Computed values

Q: What does DFT (PBEsol) give for A-lanthanum sesquioxide (+3% biaxial strain parallel to (0001))?
A: The strain perpendicular to the (0001) plane is -3.965 %.

Q: What does rVV10 give for rhombohedral germanium(II) telluride?
A: The volume is 29 Å3/atom.
When GeTe (Fm-3m) is measured, the volume is 26.81 Å³/atom (diffraction).

Task: estimate the optB88-vdW result for an atomically thin sheet of TiPBr (uniaxial strain of -1.5% in the sheet plane, transverse to the shortest primitive vector).
Answer: workfunction 5.5 eV

Q: What does r2SCAN+rVV10 give for chromic anhydride [No. 40] (remark: doubtful)?
A: The hole eff. mass (directional harmonic avg.) is 2.269 m0.

Task: estimate the HSE06@PBE result for sodium metaantimonate [No. 148] (in the NaBiO3 lattice).
Answer: calculated direct band gap 3.584 eV
In experiments on unstrained NaSbO3 (ilmenite, R-3), the band gap is 3.6 eV.

Q: What does PET-OMAD-S+D3(BJ) (machine-learned potential) give for Ga4TeSeS2 [P3m1] (+1% uniaxial strain along [1-100])?
A: The volume is 23 Å3/atom.

Task: estimate the rev-vdW-DF2 result for PtPdTe4 (platinum palladium telluride) [No. 14].
Answer: calculated density 9.157 g/cm3, ⟨dNN⟩ 2.732 Å, cell length a 6.654 Å, lattice constant b 6.631 Å, length of lattice vector c 6.674 Å and interaxial angle β in the conventional cell 90.87 °

Task: estimate the DFT (PBE) result for Ba2TiSnO6 (barium titanium tin oxide) [No. 25].
Answer: calculated direct band gap 2.547 eV

Q: What does DFT (PBE) give for SnSi7C8 [P3m1]?
A: The volume is 11 Å3/atom.

Task: estimate the DFT (PBEsol) result for Nb6AlAs (niobium aluminum arsenide) [No. 200].
Answer: near-Fermi-level density of states (DOS, window half-width ≈ 0.2 eV) 1.190 states/eV per atom

Task: estimate the DFT (PBE) result for Cr5B3 (chromium boride) [No. 140] (uniaxial strain ε = -2.4% along [001]).
Answer: cell length a 5.466 Å, length of lattice vector c 9.701 Å, calculated density 6.700 g/cm3, ⟨dNN⟩ 2.084 Å, shortest center-to-vertex distance in the Cr coordination polyhedron 2.143 Å and longest Cr–neighbour distance in the first coordination sphere 2.474 Å
When unstrained Cr5B3 (Cr5B3 type, I4/mcm) is measured, a = 5.46 Å.

Q: What does DFT (PBEsol) give for Ti2CN [C2/m] (C2/m order)?
A: The E_form is -1.5 eV per atom.

Q: What does DFT (PBEsol) give for Ta2VC3 (tantalum vanadium carbide) [No. 139] (+0.75% biaxial strain parallel to (001))?
A: The near-Fermi-level density of states (DOS, window half-width ≈ 0.2 eV) is 0.418 states/eV per atom, the elastic strain energy is 3.024 meV per atom and the mean biaxial stress (tension positive) is 6.027 GPa.

Task: estimate the DFT (PBE) result for a sheet of PbSe.
Answer: lowest ω_opt(Γ) (< 0 if imaginary) 33.00 cm-1

Q: What does DFT-LDA give for cubic strontium titanium trioxide (-4.5% axial strain along [111] at fixed cross-section)?
A: The static relative permittivity is 158.
Measurements on unstrained SrTiO3 (cubic, Pm-3m) find a static permittivity of 300.

Q: What does DFT (PBEsol) give for eta-AuSn4 [No. 68] (+1.5% biaxial strain parallel to (010))?
A: The near-Fermi-level density of states (DOS, window half-width ≈ 0.2 eV) is 0.451 states/eV per atom, the elastic strain energy is 2.309 meV per atom and the mean biaxial stress (tension positive) is 1.031 GPa.

Q: What does MACE-MPA-0 (machine-learned potential) give for V4Co7Ge6 (vanadium cobalt germanide) [No. 229]?
A: The E_form is -0.2 eV per atom.

Q: What does DFT (r2SCAN) give for AgInOSe [P3m1]?
A: The near-Fermi-level density of states (DOS, window half-width ≈ 0.2 eV) is 0.435 states/eV per atom.

Task: estimate the rev-vdW-DF2 result for rocksalt lanthanum monosulphide [No. 225] (external pressure of 3 GPa).
Answer: near-Fermi-level density of states (DOS, window half-width ≈ 0.2 eV) 0.567 states/eV per atom, Fermi velocity averaged over the Fermi surface 6.960 10⁵ m/s, direction-averaged Drude plasma frequency 5.814 eV and mean ρ0 × λ over crystal directions 11.02 10⁻¹⁶ Ω m²

Q: What does PET-MAD-S 1.6 (machine-learned potential) give for MgZn2-type HfAl2 (-1.6% biaxial strain parallel to (0001))?
A: The volume is 17 Å3/atom.

Task: estimate the DFT (PBE) result for Er3NiGe2 (erbium nickel germanide) [No. 62].
Answer: cell length a 11.27 Å, lattice constant b 4.133 Å and length of lattice vector c 11.19 Å

Task: estimate the r2SCAN+rVV10 result for Sn2SeS3 [R-3m].
Answer: calculated band gap 1.0 eV

Q: What does DFT-LDA give for CaRuO2Se [No. 123] (external pressure of 10 GPa)?
A: The near-Fermi-level density of states (DOS, window half-width ≈ 0.2 eV) is 0.471 states/eV per atom.

Q: What does r2SCAN+D3(BJ) give for ordered In0.5Ga0.5Se [No. 160] (uniaxial strain ε = +3% along [1-100])?
A: The cell length a is 3.961 Å, the length of lattice vector c is 24.52 Å, the calculated density is 5.219 g/cm3, the ⟨dNN⟩ is 2.558 Å, the shortest center-to-vertex distance in the In coordination polyhedron is 2.614 Å and the longest In–neighbour distance in the first coordination sphere is 2.628 Å.